Crystal; Space group; Case; Method; Remark; Result; observed
hexagonal Au3CaNi2; No. 191; -; r2SCAN+rVV10; -; formation energy -0.22 eV per atom; -
orthorhombic O3SrZr; No. 62; biaxially strained by +1% in the (100) plane; PBE0; -; calculated band gap 5.99 eV; -
tetragonal Cu4Pd; No. 84; biaxially strained by +1.2% in the (001) plane; PET-MAD-S 1.6 (machine-learned potential); -; volume 12.3 Å³ per atom; unstrained Cu4Pd (P42/m): volume 12.44 Å³/atom (diffraction)
rhombohedral BiCuIn2; No. 160; at a pressure of 6 GPa; DFT-PBEsol; -; volume 22.0 Å³ per atom; -
trigonal C3NbTa5; No. 157; -; PET-OMAD-S (machine-learned potential); -; lowest optical phonon at the zone centre (negative if imaginary) 122.8 cm⁻¹; -
tetragonal Al4AsBP4; No. 82; -; DFT-PBEsol; -; "hole mass (harmonic mean over directions) 0.318 m_e; shear modulus (Hill average) 54.11 GPa; Young's modulus (Hill average) 136.4 GPa; elastic constant C11 154.2 GPa; elastic constant C12 58.32 GPa"; -
orthorhombic AsMnOSi; No. 51; -; DFT-PBEsol; not the ground state; "density 5.311 g/cm³; mean distance to the nearest neighbour 2.086 Å; lattice constant a 5.241 Å; lattice constant b 3.788 Å; lattice constant c 5.479 Å; mean distance from the Mn site to its 2 nearest neighbours 2.001 Å"; -
tetragonal NiPd2Sn; No. 123; -; DFT-PBEsol; -; "mean Fermi velocity 1.751 10⁵ m/s; shear modulus (Hill average) 73.08 GPa; Young's modulus (Hill average) 193.2 GPa; elastic constant C11 250.0 GPa; elastic constant C12 148.8 GPa; elastic constant C13 142.4 GPa"; -
B2 CoTi; No. 221; -; DFT (LDA); doubtful; volume 12.2 Å³ per atom; -
triclinic AlGaIn2Se6; No. 1; +1.5% axial strain in the [001] direction; DFT-HSE06; -; "lattice constant a 6.973 Å; lattice constant b 6.988 Å; lattice constant c 7.112 Å; density 4.758 g/cm³; mean distance to the nearest neighbour 2.414 Å; shortest distance from Se to its first shell of neighbours 2.322 Å"; -
tetragonal NiReSn; No. 129; -; DFT-PBEsol; doubtful; "density of states within about 0.4 eV of the Fermi level 0.757 states/eV per atom; energy relative to the F-43m order -94.16 meV/atom"; -
rhombohedral Bi2CaLi4; No. 166; -; PET-MAD-S 1.6 (machine-learned potential); without LO-TO splitting; highest zone-center phonon 371 cm⁻¹; -